DFT results

Within r2SCAN meta-GGA, the tantalum lead sulfide TaPbS2 (P63/mmc, No. 194) is found to have a cell volume per atom of 22 Å^3/atom.
CuAu-type copper indium diselenide (+3% uniaxial strain along [001], other dimensions held) was studied in HSE06 hybrid DFT, where its calculated min. direct gap equals 0.517 eV. Experiment gives unstrained CuInSe2 (chalcopyrite, I-42d) a band gap of 1.02 eV (300 K).
the lithium silver germanide Li2AgGe (R-3m, No. 166) (at 3 GPa) was studied in DFT (PBE), where its length of lattice vector a equals 4.405 Å, its cell length c equals 42.33 Å, its density ρ equals 5.446 g/cc, its average nearest-neighbor distance equals 2.602 Å, its distance from lithium to the closest atom in its first coordination shell equals 2.595 Å and its d_max from Li to its first coordination shell equals 3.218 Å. In experiments on Li2AgGe (R-3m) at ambient pressure, a = 4.442, c = 42.71 Å (150 K, diffraction).
Within DFT-LDA, the indium aluminum antimonide In2AlSb3 (P3m1, No. 156) (-2% uniaxial strain along [11-20]) is found to have an E_strain of 3.055 meV atom⁻¹ and a uniaxial stress (tension positive) of -1.419 GPa.
the zirconium vanadium carbide ZrVC2 (P4/mmm, No. 123) was studied in DFT (PBEsol), where its density ρ equals 6.365 g/cc, its average nearest-neighbor distance equals 2.190 Å, its length of lattice vector a equals 3.146 Å, its cell length c equals 4.379 Å and its mean V-site bond distance (CN = 6) equals 2.213 Å.
Within DFT (PBEsol), Ga6N8SiZn (Pm, No. 6) is found to have a cell volume per atom of 11 Å^3/atom.
Within DFT (PBEsol), AgAuCu2La4Se8 (P2, No. 3) (-3% uniaxial strain along [010]) is found to have a d_max from Cu to its first coordination shell of 2.415 Å and an average strain perpendicular to the loading direction of 1.094 %.
Within r2SCAN meta-GGA, LiNiOS (P3m1) is found to have a near-Fermi-level density of states (DOS, window half-width ≈ 0.2 eV) of 0.529 states/eV per atom and an average vF of 3.029 10⁵ m/s.
Ge3Si3N8 (Pm) (+1% uniaxial strain along [001]) was studied in PBEsol+D3(BJ), where its calculated energy gap equals 3.1 eV.
Within DFT-LDA, Al2BGaP4 (Pmm2, No. 25) is found to have a directionally averaged hole effective mass (harmonic mean) of 0.294 mₑ.
Within DFT (PBE), the cobalt nickel silicide Co3NiSi8 (Pm-3m, No. 221) (-4.5% biaxial strain in the (110) plane) is found to have a near-Fermi-level density of states (DOS, window half-width ≈ 0.4 eV) of 0.273 states/eV per atom, an E_strain of 59.50 meV atom⁻¹ and an average in-plane stress (σxx + σyy)/2 (tensile > 0) of -17.97 GPa.
W2Mo2GeSi7 (P4mm) was studied in r2SCAN meta-GGA, where its cell volume per atom equals 14 Å^3/atom.
HfO8Si3 (C2, No. 5) was studied in DFT (PBEsol) (remark: doubtful), where its directionally averaged hole effective mass (harmonic mean) equals 2.232 mₑ.
CaO2STi (P4/mmm, No. 123) was studied in B3LYP, where its calculated energy gap equals 2.5 eV.
MnCoNi6 (Pmm2) (+2% uniaxial strain along [010]) was studied in DFT (PBEsol), where its d_max from Ni to its first coordination shell equals 2.580 Å and its average strain perpendicular to the loading direction equals -0.589 %.
intermetallic CrFeRh2 (I4/mmm, No. 139) was studied in rVV10 (remark: doubtful: it includes the strain energy of another functional's geometry), where its ΔE relative to the Pmmm configuration equals 3.582 meV atom⁻¹.